DFT results

cubic Ta3AlC (Pm-3m, #221) by PBEsol (remark: without LO-TO splitting) -> highest phonon wavenumber at q = 0 (without LO–TO splitting) 714 cm^-1
cubic Ag2O (Pn-3m, #224) by PBEsol (remark: without LO-TO splitting) -> highest phonon wavenumber at q = 0 (without LO–TO splitting) 566 cm^-1 [experiment: highest zone-centre phonon 540 cm⁻¹ (powder, 300 K, far-infrared absorption)]
half-Heusler HfPtGe (F-43m, #216) by PET-OMAD-S (machine-learned potential) (remark: without LO-TO splitting) -> highest phonon wavenumber at q = 0 (without LO–TO splitting) 181 cm^-1
rhombohedral Al4C3 (R-3m, #166) by PBEsol (remark: without LO-TO splitting) -> highest phonon wavenumber at q = 0 (without LO–TO splitting) 858 cm^-1 [experiment: highest zone-centre phonon 864.4 cm⁻¹ (powder, Raman)]